Calculated properties

We ran SevenNet-l3i5+D3(BJ) (machine-learned potential) on a sheet of monoclinic germanium monophosphide (C2/m) (3-layer) and found that its energy of cleavage is 0.55 J m⁻².

We ran SevenNet-l3i5 (machine-learned potential) on TiVWNbO8 (Pmmm) (remark: doubtful: it relaxed to a cell whose proportions differ from the given one's by over 8%) and found that its bulk modulus K is 208 GPa.

We ran DFT (PBEsol) on the (001) surface of RhSn (P213) (5.1 Å film) and found that its vacuum work function is 4.47 eV.

When the (112̄0) surface of hcp copper (7.7 Å thick film) is calculated with LDA (VWN), the electronic density of states near the Fermi level (within about 0.2 eV) is 0.390 states/eV per atom.

We ran HSE06@PBE on the (010) surface of CSi2N4 (P21/m) (4.1 Å film) and found that its calculated Eg is 2.00 eV.

We ran HSE06 hybrid DFT on the (1 1 0) surface of cubic boron monoarsenide (20.4 Å thick film) and found that its calculated minimum direct band gap is 2.284 eV. In experiments on bulk BAs (F-43m), the smallest direct gap is 4.12 eV (298 K, ellipsometry).

When a neutral O interstitial defect in orthorhombic boron nitride (Fmm2) (supercell of 24 atoms, under boron-rich conditions) is calculated with MACE-MPA-0 (machine-learned potential) (remark: doubtful: it includes the strain energy of another functional's geometry), the E_form is 1.10 eV.

We ran DFT-LDA on the (1 1 0) surface of orthorhombic Ni₂PtFe (Pmmm) (6.3 Å thick film) (remark: doubtful: it includes the strain energy of another functional's geometry) and found that its surface formation energy is 2.27 J m⁻².

We ran revPBE on trigonal Au₂K₁₀As₃P (P3m1) and found that its volume per atom is 36.7 Å³/atom.

We ran DFT (PBEsol) on monoclinic ZnMgO₂ (Cm) and found that its volume per atom is 11.9 Å³/atom.

When ScAlInGaO6 (R3) is calculated with DFT (PBEsol), the volume per atom is 10.6 Å³/atom.

We ran vdW-DF-cx on monoclinic BiSbTe₃ (C2/m) and found that its calculated Eg is 0.00 eV.

We ran DFT (PBEsol) on the (112̄0) surface of rhombohedral Sn₂GeSi (R3m) (4.3 Å layer with hydrogen surface passivation) and found that its surface energy referenced to the bulk and molecular H₂ is 0.354 J m⁻².

When a sheet of beta-indium(II) selenide (P6₃/mmc) (1L) is calculated with rVV10, the VBM depth below vacuum is 6.08 eV.

When the neutral Sb self-interstitial in trigonal barium metaantimonate (P3̄1m) (periodic cell with 27 atoms) is calculated with DFT (PBEsol), the total spin moment per cell is 0.988 Bohr magnetons and the maximum local spin moment is 0.223 Bohr magnetons.

We ran PBE+D3(BJ) on a sheet of monoclinic WMoS₄ (Cm) (3-layer) and found that its energy of cleavage is 0.57 J m⁻².

We ran DFT (PBEsol) on Na2PtH4 (I4/mmm) and found that its ΔEf is -0.38 eV/atom.

We ran BLYP on rhombohedral Ag₃NaSb₄Se₇S (R3m) (remark: doubtful: it includes the strain energy of another functional's geometry) and found that its ΔEf is -0.19 eV/atom.

We ran DFT (PBE) on B substituting for Si (site 1 of 3) in SiO2 (C2) (1 in 8) and found that its a-axis lattice constant is 7.501 Å, its cell length b is 12.01 Å, its c is 4.825 Å, its average nearest-neighbor distance at the 4-coordinate dopant site is 1.475 Å and its change in average atomic volume is -6.060 %.

We ran MACE-MPA-0 (machine-learned potential) on tetragonal ScGaPN (I4̄m2) and found that its ΔEf is -0.64 eV/atom.

When the (1 0 0) surface of tetragonal Ni₂Pt (I4/mmm) (4.0 Å thick film) is calculated with DFT-LDA (remark: doubtful: the cell's symmetry or starting geometry may have kept it from a lower structure), the average nearest-neighbour interatomic distance is 2.370 Å, the film thickness t from the outermost nuclear positions is 2.894 Å and the minimum nearest-neighbour distance is 2.248 Å.

When a neutral B vacancy (site 4 of 4) in WRe3B8 (Cm) (24-atom cell) is calculated with optB88-vdW, the electronic density of states near the Fermi level (within about 0.4 eV) is 0.324 states/eV per atom.

We ran DFT (PBE) on the (001) surface of Fe (Fm-3m) (3.4 Å film) and found that its vacuum work function is 4.79 eV. When Fe (Im-3m) is measured, the work function is 4.67 eV ((001) face).

We ran rev-vdW-DF2 on monoclinic GeTe₃S (Cm) and found that its a-axis lattice constant is 12.68 Å, its cell length b is 4.017 Å, its c is 12.31 Å, its volumetric mass density is 5.568 g/cc, its average nearest-neighbour interatomic distance is 2.728 Å and its lattice angle β of the conventional cell is 112.0 degrees.